DFT results

Experimentally, HoPt2 (Fd-3m) has a = 7.591 Å (diffraction). Within SCAN, cubic Laves phase HoPt2 is found to have a lattice constant a of 7.539 Å.

Measurements on CrO2 (P42/mnm) find a volume of 9.50 Å³/atom (diffraction). rutile chromium dioxide was studied in optB86b-vdW, where its volume equals 9.4 Å³/atom.

half-Heusler ZrCoSb [F-43m] was studied in rVV10, where its elastic constant C33 equals 251 GPa, its elastic constant C44 equals 64.5 GPa and its elastic constant C66 equals 64.5 GPa.

Al1 Zr3 [Pm-3m] was studied in rVV10, where its net moment equals 0.00 μB/atom.

In the lab, BaTiSi3O9 (P-6c2) shows a volume of 13.31 Å³/atom (diffraction). Within hybrid DFT (HSE06), benitoite-type BaTiSi3O9 is found to have a volume of 13.4 Å³/atom.

In the lab, BN (F-43m) shows a = 3.615 Å (cubic (fcc)). c-boron nitride was studied in HSE06+D3, where its lattice constant a equals 3.580 Å.

T′-neodymium cuprate was studied in BEEF-vdW (remark: the same as without the splitting, since it is a metal in BEEF-vdW), where its highest phonon at Γ with LO-TO splitting equals 483 cm⁻¹.

Cu2 Rb2 S4 Ti1 [P42/mcm] (geometry: r2SCAN) was studied in DD-r2SCANH with spin-orbit coupling, where its computed least direct gap equals 3.57 eV.

Experimentally, CaS (Fm-3m) has a zone-centre LO phonon of 342 cm⁻¹. oldhamite (calcium sulfide) was studied in HSEsol, where its highest phonon at Γ with LO-TO splitting equals 356 cm⁻¹ and its LO phonon at Γ equals 356 cm⁻¹.

B19 TiPt [Pmma] was studied in r2SCAN+D3, where its energy of formation equals -1.01 eV/atom.

Measurements on VOCl (Pmmn) find a formation enthalpy of -2.1 eV/atom (298 K). Within r2SCAN+rVV10, vanadium(III) oxychloride [Pmmn] is found to have an energy of formation of -2.26 eV/atom.

In the lab, TiTe2 (P-3m1) shows a formation enthalpy of -50.9 kcal/mol, or -0.736 eV/atom. 1T-titanium ditelluride [P-3m1] was studied in r2SCAN+rVV10, where its energy of formation equals -0.83 eV/atom.